Task: estimate the LDA result for a two-dimensional structure of ordered Sn0.375Ge0.625S0.5Se0.5 (Pm, no. 6) (2 layers).
Answer: calculated E_g (direct) 0.780 eV

Q: What does LDA give for the (001) facet of trirutile-type Li2TiF6 (13.4 Å film)?
A: The calculated E_g (direct) is 4.662 eV.

Task: estimate the LDA result for a two-dimensional structure of WSeTe (P-3m1, no. 164) (2 layers).
Answer: calculated E_g (direct) 1.520 eV

Q: What does PBE+D3 give for corundum-type In2O3?
A: The calculated E_g (direct) is 1.248 eV.
Measurements on In2O3 (bixbyite, Ia-3) find a band gap of 2.93 eV.

Q: What does LDA give for a two-dimensional structure of 3R-MoSe2 (1 layer)?
A: The calculated E_g (direct) is 1.630 eV.
Experimentally, bulk MoSe2 (P63/mmc) has a smallest direct gap of 1.42 eV (bulk).

Task: estimate the r²SCAN+D4 result for BiInSe3 (R3m, no. 160).
Answer: calculated E_g (direct) 0.956 eV

Task: estimate the HSE06+D3(BJ) result for the (11-20) facet of ordered Mg0.5Zn0.5O (P3m1, no. 156) (4.9 Å film).
Answer: calculated E_g (direct) 3.757 eV
In experiments on Mg0.5Zn0.5O (alloy, P63mc), the band gap is 4.5 eV (film).

Q: What does HSE06@PBE give for the (11-20) facet of ordered LiTa0.5Nb0.5O3 (R-3, no. 148) (10.3 Å film)?
A: The calculated E_g (direct) is 5.060 eV.

Q: What does GGA-PBEsol give for a (11-20)-oriented slab of ordered Mg0.5Zn0.5Se (about 8 Å thick ({110} on the underlying cubic axes), with O for the outermost Se)?
A: The calculated E_g (direct) is 1.704 eV.

Q: What does RPBE give for the (110) facet of zinc-blende HgSe (8.9 Å film)?
A: The calculated E_g (direct) is 0.708 eV.
When bulk HgSe (F-43m) is measured, the band gap is 0.0 eV (zero-gap material).

Q: What does GGA-PBEsol give for a (110)-oriented slab of InSb (about 9 Å thick)?
A: The calculated E_g (direct) is 0.797 eV.

Q: What does r²SCAN+rVV10 give for 1T-HfSe2 (P-3m1)?
A: The calculated E_g (direct) is 1.669 eV.
Experimentally, it has a smallest direct gap of 2.02 eV (1T, reflectivity).

Task: estimate the PBE0@PBE result for the (010) facet of Ta2O5 (Cmmm, no. 65) (19.7 Å film).
Answer: calculated E_g (direct) 4.437 eV
Experiment gives bulk Ta2O5 (Amm2) a band gap of 4.0 eV (powder, diffuse reflectance).

Q: What does GGA-PBE give for the (001) facet of B20 FeSi (4.5 Å film) (remark: doubtful: the gap is so narrow that the bands may be crossed or inverted)?
A: The calculated E_g (direct) is 0.219 eV.
When bulk FeSi (P213) is measured, the smallest direct gap is 0.08 eV (single crystal, 4.2 K, infrared reflectivity and THz spectroscopy).

Q: What does HSE06@PBE give for GaAlO3 (R-3, no. 148)?
A: The calculated E_g (direct) is 5.554 eV.
Experiment gives GaAlO3 (alloy, R-3c) a band gap of 6.45 eV (film, XPS energy-loss onset).

Task: estimate the HSE06 result for the (100) surface of KLaTiO4 (P4/nmm) (3.8 Å film).
Answer: calculated E_g (direct) 5.117 eV
Measurements on bulk KLaTiO4 (P4/nmm) find a band gap of 4.09 eV (powder).

Q: What does LDA give for the (010) facet of TiSnO4 (Cmmm, no. 65) (10.0 Å film)?
A: The calculated E_g (direct) is 1.557 eV.

Q: What does HSE06@PBE give for a sheet of 2H-WTe2 (P63/mmc) (3 layers)?
A: The calculated E_g (direct) is 1.435 eV.

Q: What does PBE0@PBE give for the (010) facet of orthorhombic BaCl2 (4.7 Å film)?
A: The calculated E_g (direct) is 7.953 eV.

Task: estimate the WC result for the (010) surface of GeSiO4 (Pc) (14.3 Å film).
Answer: calculated E_g (direct) 2.910 eV

Task: estimate the PBE0@PBE result for Janus SnSSe (P3m1, no. 156).
Answer: calculated E_g (direct) 2.680 eV

Task: estimate the HSE06@PBE result for the (11-20) surface of CsRbH2 (R-3m) (6.6 Å film).
Answer: calculated E_g (direct) 2.867 eV

Task: estimate the HSE06@PBE result for the (001) surface of rutile MgF2 (P42/mnm) (6.0 Å film).
Answer: calculated E_g (direct) 8.435 eV
When bulk MgF2 (P42/mnm) is measured, the optical gap is 11.8 eV (single crystal, approximate one-photon absorption edge).

Task: estimate the HSE06 result for SbVC2 (R3m).
Answer: calculated E_g (direct) 1.145 eV